Calculations on ordered Si3.5Ge0.5C3 (space group R3m, #160) (at p = 2 GPa) with r2SCAN-L yield a computed bandgap energy of 0.00 eV. With DFT (LDA), we obtain for RbScI4O12 (space group C2) a computed bandgap energy of 3.37 eV. Calculations on Co2GaGe (space group Fm-3m, #225) with SCAN yield a computed bandgap energy of 0.00 eV. Calculations on lead monosulfide (space group P6_3mc, #186) with LC-ωPBE yield a computed bandgap energy of 4.77 eV. In the lab, PbS (rock salt) shows a band gap of 0.4 eV (end member of PbS-SrS alloy series). Calculations on Co4PtNi3 (space group C2/m, #12) with PBEsol+DMFT yield a computed bandgap energy of 0.00 eV. With DFT-HSE06, we obtain for CoFeBi2O8 (space group Cmmm, #65) (at p = 3 GPa) a computed bandgap energy of 0.00 eV. Calculations on ordered Li0.5Na0.5BiS2 (space group P2/m, #10) with DSH yield a computed bandgap energy of 2.19 eV. Calculations on ordered Al0.75Ga0.25SF (space group P3m1, #156) with HSEsol yield a computed bandgap energy of 4.84 eV. With DFT-PBEsol, we obtain for Mn2Pt5Co (space group P3m1, #156) a computed bandgap energy of 0.00 eV. With v2-sregTM, we obtain for Cu2Al5 (space group I4/mmm, #139) a computed bandgap energy of 0.00 eV. With SCAN, we obtain for Mn6BSi2 (space group P-62m, #189) ((0001)-layered antiferromagnetic order) a computed bandgap energy of 0.00 eV. Calculations on BaIn2O4 (space group I4/mmm, #139) with DFT (LDA) yield a computed bandgap energy of 1.04 eV. When BaIn2O4 (monoclinic, P21/c) is measured, the band gap is 2.8 eV (powder, diffuse reflectance).